First-principles data

MnFe2InO8H4 (space group P2_1) by r2SCAN -> largest atomic moment 3.81 μB, magnetisation 0.00 T, lead of parallel spins over the best other order -184 meV per magnetic atom
PdSeO3 (space group C2/m) by HSE06+D3 -> energy of formation -0.61 eV/atom
Pb5S4Br2 (space group C2/m) by r2SCAN+rVV10 -> energy of formation -0.75 eV/atom
NbS2I2 (space group C2/m) by HSE06+D3 -> calculated band gap 2.09 eV
MgBaTe2 (space group Pnma) by HSE06 -> calculated least direct gap 2.34 eV
KFeO2 (potassium ferrite) (space group Ima2) by r2SCAN+U -> density 3.29 g/cm³
PdZrAs (space group P-62m), NSP calculation by r2SCAN -> density 8.73 g/cm³, cohesive energy 5.19 eV/atom, states at Fermi level 0.81 per eV per atom
NiO (space group P63/mmc) by r2SCAN+U -> lead of parallel spins over the best other order -86 meV per magnetic atom
Na2NiC2 (space group P-3m1) by r2SCAN -> density 2.56 g/cm³, energy above competing phases 75 meV/atom, cohesive energy 4.33 eV/atom
Co2YB2 (space group I4/mmm) by PBE -> volume 11.9 Å³/atom; vs experiment: volume 11.84 Å³/atom (diffraction)
PbZrF6 (lead hexafluorozirconate) (space group Cmme) by HSE06 -> calculated band gap 6.57 eV
α-vanadyl sulfate by r2SCAN+rVV10 -> volume 10.7 Å³/atom; vs experiment: volume 11.48 Å³/atom (diffraction)
Y3Ca2K3Se8 (space group Pm) by r2SCAN+rVV10 (remark: the crystal is unstable) -> energy to give off solid Se 4.03 eV per Se atom
NaIO4 (sodium periodate) (space group P2_12_12) by r2SCAN -> net moment 0.00 μB/atom
AgBaTeCl (space group P4/nmm) by r2SCAN -> electronic permittivity by r2SCAN 6.02
FeRb3O3 (space group P6_3/m) by r2SCAN -> energy of formation -1.43 eV/atom
Na3NiO3 (space group P-3m1) by r2SCAN -> calculated least direct gap 1.07 eV
ZnTe (zinc telluride) (space group Cmcm) by r2SCAN+rVV10 -> volume 24.3 Å³/atom; vs experiment: ZnTe (F-43m): volume 28.22 Å³/atom (diffraction)
NeSn2O2 (space group I4/mmm) by r2SCAN+rVV10 -> net moment 0.00 μB/atom
YBr (space group R-3m) by r2SCAN+rVV10 -> density 4.61 g/cm³, cohesive energy 4.38 eV/atom
IrOsCo (space group Ama2) by r2SCAN -> density 18.80 g/cm³, energy above competing phases 80 meV/atom, cohesive energy 6.58 eV/atom, states at Fermi level 0.84 per eV per atom
AlAg2LiF6 (space group Fm-3m) by r2SCAN -> net moment 0.00 μB/atom
BiLaO2I2 (space group P4mm) by HSE06+D3 -> energy of formation -1.99 eV/atom
Y2Te3 (yttrium(III) telluride) (space group R-3m), compare: structure by PBE -> band gap in PBE 1.13 eV
CrNaF3 (space group C2/c) by r2SCAN+rVV10 -> largest atomic moment 3.08 μB, magnetisation 0.00 T, lead of parallel spins over the best other order -2 meV per magnetic atom
MgCu3Br5 (space group Cm) by r2SCAN+rVV10 -> bulk modulus 29 GPa
Pa2SrO6 (space group Immm), NSP calculation by r2SCAN -> calculated least direct gap 3.30 eV
Na2V2P2O (space group I4/mmm) by r2SCAN+rVV10 -> energy of formation -1.17 eV/atom
RbMoO2 (space group R-3m) by r2SCAN+U -> density 5.99 g/cm³, energy above competing phases 79 meV/atom
TcAg2Br6 (space group R-3) by r2SCAN+rVV10 -> energy of formation -0.52 eV/atom
GaRh4Co2Ge (space group R-3m) by r2SCAN -> density 10.62 g/cm³, energy above competing phases 9 meV/atom, cohesive energy 5.11 eV/atom, states at Fermi level 0.25 per eV per atom
CoSrAsF (space group P4/nmm) by r2SCAN -> calculated band gap 0.00 eV